First-principles data

nickeline (NiAs) (P63/mmc) | AM05 | V/N: 14 Å3/atom; vs measured: volume = 14.07 Å³/atom (diffraction)
Y3Sc4N7 (Cm), -3% biaxial strain in the (001) plane, other dimensions held | SevenNet-l3i5 (machine-learned potential) | ΔE vs. the undeformed cell: 33.63 meV/atom | average in-plane stress (tensile positive): -14.68 GPa
GeSiO4 (Cmmm), at 6 GPa | SevenNet-l3i5 (machine-learned potential) | V/N: 9 Å3/atom
TaRuSr2O6 (P4/mmm, No. 123), +1.6% biaxial strain in the (001) plane | DFT-PBEsol | V/N: 13 Å3/atom
CdPb3Se2Te2 (R3m, No. 160) | MACE-MPA-0 (machine-learned potential) | V/N: 31 Å3/atom
SnPb2CGe2 (I-4m2) | PET-OMAD-S (machine-learned potential) | G_H: 20.97 GPa | Young's modulus E in the Hill approximation: 55.44 GPa | elastic constant C11: 82.58 GPa | elastic constant C12: 30.88 GPa | elastic constant C13: 42.42 GPa | elastic constant C33: 71.12 GPa
VCaSrO4 (I4mm, No. 107), -2.4% uniaxial strain along [001], other dimensions held | DFT-PBEsol | total magnetic moment per atom: 0.1 μ_B/atom
Al2CoIr (Fm-3m, No. 225) | DFT-PBEsol | V/N: 12 Å3/atom
PbSe, two-dimensional (2D) nanosheet, +1.2% biaxial strain in its plane | HSE06@PBE | calculated energy band gap: 1.7 eV
ZrTi3O8 (Immm), +1% biaxial strain in the (001) plane | DFT-PBEsol | electron effective mass: 0.98 m_e
AlGa5P6 (P3m1, No. 156) | r2SCAN+rVV10 | directionally averaged hole effective mass (harmonic mean): 0.303 m_e
MnCr3As4 (P2/m, No. 10) | MACE-MPA-0 (machine-learned potential) | V/N: 16 Å3/atom
paratellurite (TeO2) | HSE06@PBE | calculated energy band gap: 3.9 eV; vs measured: optical gap = 3.75 eV (α)
Al2NbTi (Amm2, No. 38) | DFT-PBEsol | ρ: 5.032 g/cm3 | average nearest-neighbor distance: 2.795 Å | lattice parameter a: 2.800 Å | b-axis length: 5.598 Å | unit-cell edge length c: 24.60 Å | average distance from the Nb site to its 12 nearest neighbors: 2.844 Å
cubic GaMn3 (Fm-3m, No. 225), +1% biaxial strain in the (001) plane | DFT-PBE (remark: not the ground state; doubtful) | density of electronic states g(E) within roughly 0.2 eV on either side of the Fermi level: 1.051 states/eV per atom | spin polarization ratio near the Fermi energy: -27.36 %
FeS (P6_3/mmc, No. 194) | rev-vdW-DF2 | density of electronic states g(E) within roughly 0.2 eV on either side of the Fermi level: 1.008 states/eV per atom | avg. Fermi velocity v_F: 2.657 10⁵ m/s